Computed values

Se (P3₁21), under biaxial strain of -1.6% in the (0001) plane
functional: HSE06@PBE
computed energy band gap: 0.86 eV
observed: unstrained Se (gray, helical chains, P3121): band gap = 1.84 eV

L12 NbRh₃
functional: DFT-PBE
density of states within about 0.2 eV of the Fermi energy: 0.591 states/eV per atom
mean magnitude of the group velocity on the Fermi surface: 5.094 10⁵ m/s
Hill shear modulus: 148.0 GPa
VRH Young's modulus: 371.4 GPa
C11: 399.1 GPa
C12: 179.4 GPa

cubic F₂Pb, under 2.5 GPa
functional: PBE+D3(BJ)
effective mass of electrons: 0.69 mₑ

ClInO, nanosheet, under an in-plane biaxial strain of +1.2%
functional: PBE+D3(BJ)
ionization potential (IP): 7.75 eV

Sr2SbNbO6 (P4/mmm)
functional: DFT-PBEsol
formation energy from the elements: -2.37 eV atom⁻¹

Si₄Ti₃V (Pmmm), -2.4% uniaxial strain parallel to [100]
functional: DFT-PBEsol
a-axis lattice constant: 3.417 Å
b-axis lattice constant: 4.210 Å
length of lattice vector c: 7.599 Å
theoretical density: 4.662 g/cc
average nearest-neighbor distance: 2.542 Å
shortest bond length from Si to its first coordination sphere: 2.522 Å

reidite (O₄SiZr), under biaxial strain of +1% in the (100) plane
functional: PET-OMAD-S (machine-learned potential)
strain energy E_s: 2.244 meV atom⁻¹
direction-averaged in-plane stress σ_ip (positive for tension): 3.630 GPa

cubic perovskite PbSnO3 (Pm-3m), -1% uniaxial strain along [001]
functional: DFT-PBEsol
computed minimum direct band gap: 2.516 eV
observed: unstrained PbSnO3 (Fd-3m): band gap = 2.8 eV (powder, UV-vis diffuse reflectance)